{"compound": "tetragonal SnO2(1 0 0)", "space_group": "I4/m, No. 87", "system": "5.4 Å thick layer", "measured": "bulk SnO2 (rutile, P42/mnm): band gap 3.5 eV", "method": "DFT (PBE)", "calculated bandgap energy [eV]": 0.17}
{"compound": "cubic MnLi6Cl8", "space_group": "Fm-3m, No. 225", "method": "DFT (PBE)", "calculated bandgap energy [eV]": 2.29}
{"compound": "CuPt-ordered AlGaAs2(11-20)", "space_group": "R3m, No. 160", "system": "8.1 Å thick layer", "method": "HSE06@PBE", "calculated bandgap energy [eV]": 1.74}
{"compound": "monoclinic ZnPd4Mn", "space_group": "P21/m, No. 11", "method": "r2SCAN meta-GGA", "remark": "not the ground state", "calculated bandgap energy [eV]": 0.00}
{"compound": "rock-salt LiCl", "measured": "band gap 9.4 eV", "method": "r2SCAN meta-GGA", "remark": "doubtful", "calculated bandgap energy [eV]": 7.53}
{"compound": "beta-MnO2(0 0 1)", "system": "5.7 Å thick layer", "measured": "bulk MnO2 (β, P42/mnm): band gap 0.26 eV", "method": "PW91", "remark": "not the ground state", "calculated bandgap energy [eV]": 0.17}
{"compound": "rhombohedral Sb2SSeTe", "space_group": "R3m, No. 160", "system": "2D form, 2 monolayers", "method": "DFT-LDA", "calculated bandgap energy [eV]": 0.41}
{"compound": "chalcopyrite ZnSiP2(1 1 0)", "space_group": "I-42d, No. 122", "system": "7.6 Å thick layer", "measured": "bulk ZnSiP2 (chalcopyrite, I-42d): band gap 2.1 eV", "method": "HSE06@PBE", "calculated bandgap energy [eV]": 1.68}
{"compound": "tetragonal AlGa2P3(1 0 0)", "space_group": "I-4m2, No. 119", "system": "3.9 Å thick layer", "method": "HSE06@PBE", "calculated bandgap energy [eV]": 2.81}
{"compound": "tetragonal Al4ZnPd(1 0 0)", "space_group": "I422, No. 97", "system": "12.4 Å thick layer", "method": "WC", "calculated bandgap energy [eV]": 0.00}
{"compound": "cubic OsCaSrH6", "space_group": "F-43m, No. 216", "method": "GW (G0W0 from PBE)", "calculated bandgap energy [eV]": 4.06}
{"compound": "trigonal SnSeTe(11-20)", "space_group": "P3m1, No. 156", "system": "6.2 Å thick layer", "method": "DFT (PBE)", "calculated bandgap energy [eV]": 0.00}
{"compound": "rhombohedral CaAsTe3", "space_group": "R-3, No. 148", "system": "2D form, 3 monolayers", "method": "HSE06@PBE", "calculated bandgap energy [eV]": 1.17}
{"compound": "orthorhombic SnTi2GeO8(0 1 0)", "space_group": "Immm, No. 71", "system": "9.8 Å thick layer", "method": "PBE0", "calculated bandgap energy [eV]": 3.39}
{"compound": "monoclinic NiIrPd2Si8", "space_group": "P2/m, No. 10", "method": "LAK", "calculated bandgap energy [eV]": 0.00}
{"compound": "1T-SnSe2", "space_group": "P-3m1, No. 164", "system": "2D form, 5 monolayers", "measured": "bulk SnSe2 (P-3m1): band gap 1.31 eV (indirect absorption edge at 5-300 K)", "method": "PBE0@PBE", "calculated bandgap energy [eV]": 1.79}
{"compound": "collapsed tetragonal Fe2CaAs2(1 0 1)", "space_group": "I4/mmm, No. 139", "system": "11.0 Å thick layer", "method": "DFT (PBE)", "remark": "doubtful", "calculated bandgap energy [eV]": 0.00}
{"compound": "trigonal Cd2SeTe", "space_group": "P3m1, No. 156", "method": "HSE06@PBE", "calculated bandgap energy [eV]": 0.97}
{"compound": "thenardite-type Ag2SO4", "measured": "band gap 3.86 eV (orthorhombic, powder, 300 K, UV-vis-NIR diffuse reflectance)", "method": "HSE06@PBE", "calculated bandgap energy [eV]": 2.94}
{"compound": "Nb2MoW3", "space_group": "P3m1", "method": "DFT (PBEsol)", "calculated bandgap energy [eV]": 0.00}
{"compound": "tetragonal In5As4Sb(1 0 0)", "space_group": "I-4m2, No. 119", "system": "6.6 Å thick layer", "method": "DFT-LDA", "calculated bandgap energy [eV]": 0.19}
{"compound": "zinc-blende CdTe(1 1 0)", "space_group": "F-43m, No. 216", "system": "7.0 Å thick layer", "measured": "bulk CdTe (F-43m): band gap 1.44 eV (298 K)", "method": "revPBE", "calculated bandgap energy [eV]": 1.52}
{"compound": "monoclinic NiPd3", "space_group": "C2/c, No. 15", "method": "r2SCAN meta-GGA", "calculated bandgap energy [eV]": 0.00}
{"compound": "trigonal AlInCu2O4(11-20)", "space_group": "P-3m1, No. 164", "system": "6.1 Å thick layer", "method": "DFT (PBEsol)", "calculated bandgap energy [eV]": 0.54}